Simulation summary

Task: estimate the MACE-MPA-0 (machine-learned potential) result for cubic Zr3SiC [Pm-3m].
Answer: softest optical mode frequency at q = 0 (negative if unstable) 97.17 1/cm

Task: estimate the PBEsol result for monoclinic PbZn2HgSe2Te2 [Cm].
Answer: bulk modulus B0 30 GPa

Q: What does HSE06 give for ScIrGa [P-6m2]?
A: The elastic constant C13 is 62.69 GPa, the elastic constant C33 is 225.8 GPa, the elastic constant C44 is 36.43 GPa, the ν (Hill average) is 0.341, the polycrystalline longitudinal sound velocity is 4.718 km s⁻¹ and the aggregate shear-wave velocity VS is 2.316 km s⁻¹.

Task: estimate the r2SCAN+D3(BJ)-ATM result for cubic Cs6OTe2 [Fm-3m].
Answer: electron effective mass 0.38 mₑ

Task: estimate the LDA result for tetragonal HfZrHgIn [I4/mmm] (under 15 GPa pressure).
Answer: computed bandgap energy 0.0 eV

When Ti3Au (Pm-3n) is measured, a = 5.096 Å (A15, X-ray diffraction).
Q: What does PBEsol give for A15 Ti3Au?
A: The mass per unit volume is 8.825 g/cm^3, the average nearest-neighbor distance ⟨dNN⟩ is 2.595 angstrom, the unit cell dimension a is 5.042 angstrom and the average distance from the Au site to its 12 nearest neighbors is 2.818 angstrom.

Q: What does PET-OMAD-S (machine-learned potential) give for orthorhombic BaCaSnBi [Pmmm]?
A: The V/N is 33 A^3/atom.

Q: What does r2SCAN+rVV10+SOC give for In3AlN2P2 [Amm2]?
A: The V/N is 19 A^3/atom.

Q: What does r2SCAN give for B1 indium mononitride (ε_biax = -1.6% in the (110) plane)?
A: The softest optical mode frequency at q = 0 (negative if unstable) is 286.4 1/cm.

Task: estimate the PET-MAD-S 1.6+D3(BJ) (machine-learned potential) result for CdHg3O4 [Pm] (+1% biaxial strain in the (010) plane) (remark: without LO-TO splitting).
Answer: highest Γ-point phonon frequency 578 1/cm

Q: What does PBEsol+D3(BJ) give for tetragonal NaAg4Br5 [I4/mmm]?
A: The electron effective mass is 0.20 mₑ.

Task: estimate the LDA result for monoclinic CdHgZn2S4 [Cm] (under 4 GPa pressure).
Answer: V/N 20 A^3/atom

Task: estimate the PBEsol result for orthorhombic TaNbPd3 [Cmcm].
Answer: Debye temperature ΘD from the average sound velocity 335.0 K

Q: What does PBEsol give for monoclinic sodium hydroselenide [P21/m] (remark: without LO-TO splitting)?
A: The highest Γ-point phonon frequency is 2209 1/cm.

Experiment gives unstrained CeO2 (cubic fluorite, Fm-3m) a smallest direct gap of 3.27 eV (powder, UV-vis absorption).
Task: estimate the LDA result for ceria (ceric oxide) [Fm-3m] (+2.4% uniaxial deformation along [110]).
Answer: computed minimum direct energy gap 1.918 eV

Task: estimate the HISS result for tetragonal In3Ga2AlSb6 [P-4m2].
Answer: computed minimum direct energy gap 0.919 eV

Q: What does r2SCAN give for trigonal GaGeSb [P-3m1]?
A: The enthalpy of formation is -0.1 eV/atom.

Q: What does GW (G0W0 from PBEsol) give for trigonal TlCdSbCl6 [P312]?
A: The computed minimum direct energy gap is 4.615 eV.

Q: What does AK13 give for orthorhombic K2CaH3F [Immm]?
A: The computed minimum direct energy gap is 6.187 eV.

Q: What does r2SCAN give for In5GaAs3PSb2 [P1]?
A: The V/N is 29 A^3/atom.

Q: What does PBEsol give for monoclinic Hg2Ge2Sb3As [C2]?
A: The computed bandgap energy is 0.0 eV.

Task: estimate the PET-OMat-S (machine-learned potential) result for tetragonal YSc5Al4 [P4/mmm].
Answer: softest optical mode frequency at q = 0 (negative if unstable) 79.26 1/cm

As measured, Ca3GeO (Imma) at ambient pressure has a band gap of 0.8 eV (powder, diffuse reflectance).
Q: What does BLYP give for cubic antiperovskite Ca3GeO [Pm-3m] (under 8 GPa pressure)?
A: The computed bandgap energy is 0.0 eV.

Task: estimate the LDA result for AlB4N5 [I-4m2] (+1% uniaxial strain along [110]).
Answer: computed minimum direct energy gap 3.616 eV